{"formula": "Mg3Al2N4", "sg": "C2/c", "case": "-2.25% biaxial strain in the (010) plane", "xc": "LDA", "theoretical band gap [eV]": 2.97}
{"formula": "trigonal MoSTe₃W", "sg": "P3m1", "xc": "LDA", "remark": "doubtful", "electron effective mass [electron masses]": 0.58}
{"formula": "wadsleyite (dimagnesium silicate)", "case": "-1% uniaxial strain along [001]", "expt.": "unstrained Mg2SiO4 (Imma): volume = 9.62 Å³/atom (diffraction)", "xc": "PET-OMAD-S (machine-learned potential)", "volume [Å³ per atom]": 9.6}
{"formula": "2H-SiC", "sg": "P63mc", "case": "started as wurtzite", "xc": "r²SCAN", "energy relative to the R3m structure [meV/atom]": 4.06}
{"formula": "trigonal BGaSb₂", "sg": "P3m1", "xc": "GGA-PBEsol", "elastic constant C33 [GPa]": 170.5, "elastic constant C44 [GPa]": 35.52, "Poisson's ratio (Hill average)": 0.263, "Vickers hardness (empirical estimate) [GPa]": 5.887, "longitudinal speed of sound in a polycrystal [km/s]": 4.525, "transverse speed of sound in a polycrystal [km/s]": 2.568}
{"formula": "trigonal IrCo₂ intermetallic", "sg": "P3̄m1", "case": "-2.4% uniaxial strain along [0001]", "xc": "MACE-MPA-0 (machine-learned potential)", "remark": "not the ground state", "energy relative to the unstrained cell [meV/atom]": 9.093, "uniaxial stress, positive in tension [GPa]": -9.820}
{"formula": "Mg3ZnS2Se2", "sg": "I4/mmm", "case": "+2.25% uniaxial strain along [100], other dimensions held", "xc": "r²SCAN", "hole mass (harmonic mean over directions) [m_e]": 0.453}
{"formula": "tetragonal thallium gallium antimonide (TlGa₂Sb₃)", "sg": "I4̄m2", "xc": "PET-OMat-S (machine-learned potential)", "bulk modulus [GPa]": 38}
{"formula": "tetragonal CN₃Nb₂Ti₂", "sg": "I4/mmm", "case": "+2.4% shear strain between [110] and [001]", "xc": "PET-MAD-S 1.6 (machine-learned potential)", "energy relative to the unstrained cell [meV/atom]": 1.668, "shear stress [GPa]": 2.182}
{"formula": "tetragonal barium strontium niobium oxide (BaSr₂Nb₃O₉)", "sg": "P4/mmm", "case": "+0.8% biaxial strain in the (110) plane", "xc": "r²SCAN", "strain normal to the (110) plane [%]": -0.672}
{"formula": "Ni6GaAl", "sg": "P4/mmm", "case": "at 4.5 GPa", "xc": "GGA-PBE", "density of states within about 0.2 eV of the Fermi level [states/eV per atom]": 0.770, "spin polarisation near the Fermi level [%]": -48.89, "largest spin moment on one atom [μB]": 0.266}
{"formula": "SiO2", "sg": "P6222", "case": "+2.4% shear strain between [0001] and [11-20]", "xc": "GGA-PBEsol", "mean distance to the nearest neighbour [Å]": 1.618, "shortest distance from Si to its first shell of neighbours [Å]": 1.616, "longest distance from Si to its first shell of neighbours [Å]": 1.621}
{"formula": "monoclinic hafnium niobium titanium oxide (HfNbTi₂O₈)", "sg": "P2", "xc": "GGA-PBEsol", "magnetic moment [μB per atom]": 0.04}
{"formula": "rhombohedral SeTeZn₂", "sg": "R3m", "xc": "Stillinger-Weber (force field)", "volume [Å³ per atom]": 25.6}
{"formula": "cubic strontium zirconium titanium oxide (Sr₂ZrTiO₆)", "sg": "Fm3̄m", "case": "-2% uniaxial strain along [001]", "xc": "rigid-ion Morse (force field)", "volume [Å³ per atom]": 13.0}
{"formula": "orthorhombic GeSc₂SeTe₃", "sg": "Imm2", "xc": "HSE", "theoretical band gap [eV]": 0.94}
{"formula": "hcp Pd", "sg": "P63/mmc", "expt.": "Pd (cubic, Fm-3m): density = 12.02 g/cm³ (293 K)", "xc": "GGA-PBE", "density [g/cm³]": 11.49, "mean distance to the nearest neighbour [Å]": 2.766, "lattice constant a [Å]": 2.766, "lattice constant c [Å]": 4.641, "shortest distance from Pd to another atom [Å]": 2.766}
{"formula": "orthorhombic Ge₂N₄Si", "sg": "Imma", "case": "started as Imma (form 1)", "xc": "GGA-PBEsol", "theoretical band gap [eV]": 2.29}
{"formula": "cubic lead(II) titanate", "sg": "Pm3̄m", "xc": "GGA-PBEsol", "theoretical smallest direct gap [eV]": 1.584}
{"formula": "rhombohedral BiSbSe₄Sn", "sg": "R3m", "case": "+2% uniaxial strain along [0001], other dimensions held", "xc": "revTPSS", "theoretical band gap [eV]": 0.00}
{"formula": "L12 Au₃Pd", "sg": "Pm3̄m", "case": "+3% uniaxial strain along [001]", "xc": "EAM (force field)", "volume [Å³ per atom]": 16.5}
{"formula": "TiPt2PdSi4", "sg": "Pm", "xc": "TPSS", "remark": "doubtful: it includes the strain energy of another functional's geometry", "formation energy [eV per atom]": -0.55}
{"formula": "cubic SiSn", "sg": "Pm3̄m", "xc": "LDA", "mean Fermi velocity [10⁵ m/s]": 13.98}
{"formula": "monoclinic As₂CrNaO₇", "sg": "P2₁", "xc": "PBE+U", "theoretical gap between filled and empty bands at the mesh's k-points, which can be wider than the band gap (0 if under 0.1 eV) [eV]": 2.72}